Calculated properties

* SrZnC2O6 (R-3): PBEsol+D3 volume 11 Å³/atom
* Au2Al2C3 (R3m), external pressure of 3 GPa: PBEsol volume 13 Å³/atom
* CsUTiTe5 (Pmma): PBEsol volume 32 Å³/atom
* CdTiN2 (P3m1): PBEsol volume 12 Å³/atom
* Sr4Mg4SnSb3 (Pm): PBEsol volume 29 Å³/atom
* Pb2MgSn2Te5 (R-3m): r2SCAN volume 32 Å³/atom
* NbWRu2Rh2 (Imm2): PBEsol volume 15 Å³/atom
* TaNb2MoCo8 (P3m1), external pressure of 2.5 GPa: HSE06 (remark: doubtful) volume 13 Å³/atom
* Be4FeGe (F-43m): PET-OMat-S (machine-learned potential) volume 9 Å³/atom
* silicon(IV) oxide (P2_1/c), (100)-plane biaxial strain: -1.5%: PET-OMAD-S (machine-learned potential) (remark: doubtful) volume 16 Å³/atom; vs observed: unstrained SiO2 (P3221): volume = 12.58 Å³/atom (298 K, diffraction)
* β-mercury(II) sulfide (F-43m): rev-vdW-DF2 volume 26 Å³/atom; vs observed: volume = 25.05 Å³/atom (diffraction)
* VTi2Si3C6 (P3m1): PBEsol volume 11 Å³/atom
* NaScSSe (R3m): PBE0 volume 21 Å³/atom
* ordered CdSn0.5Ge0.5P1.5As0.5 (Pc): PBEsol volume 24 Å³/atom
* Cs3Cl2Br (P-6m2): PET-OMat-S (machine-learned potential) volume 46 Å³/atom
* ZrHf2Al4 (I4/mmm): r2SCAN volume 19 Å³/atom
* Ba2MnMoO6 (Fm-3m): LDA (remark: doubtful) volume 12 Å³/atom; vs observed: volume = 13.69 Å³/atom (diffraction)
* Ta4Mo3 (C2/m), -1% biaxial strain in the (001) plane: r2SCAN volume 17 Å³/atom
* tetragonal perovskite monostrontium ruthenate (I4/mcm): PBEsol volume 12 Å³/atom; vs observed: SrRuO3 (Pnma): volume = 12.08 Å³/atom (diffraction)
* ordered WSe1.25Te0.75 (Cm), under uniaxial strain of +1.2% in the [010] direction: r²SCAN+D3(BJ) volume 23 Å³/atom
* Hf2TiRu (P4/mmm), -1.5% biaxial strain in the (001) plane: r2SCAN volume 18 Å³/atom
* Bi3Se3O2 (I4/mmm), external pressure of 4 GPa: r²SCAN+D3(BJ) volume 21 Å³/atom
* C12H18Cd2Cl4N6S2 (P-1): r²SCAN+D3(BJ) volume 12 Å³/atom; vs observed: volume = 12.17 Å³/atom (150 K, diffraction)
* β-InSe (P63/mmc), at 1 GPa: rev-vdW-DF2 volume 29 Å³/atom